spinel CuTi2S4 (Fd-3m): calculated and measured properties

Lattice constant a
- expt.: 9.999 Å (cubic spinel, powder XRD)
- calculated, PBEsol: 9.874 Å

Band gap
- expt.: 0 eV (spinel, metallic, no gap)
- calculated, LDA: 0.00 eV
- calculated, PBEsol: 0.00 eV

Volume
- expt.: 17.89 Å³/atom (293 K, diffraction)
- calculated, PBEsol: 17.16 Å³/atom
- calculated, LDA: 16.68 Å³/atom
- calculated, SevenNet-0 (machine-learned potential): 17.98 Å³/atom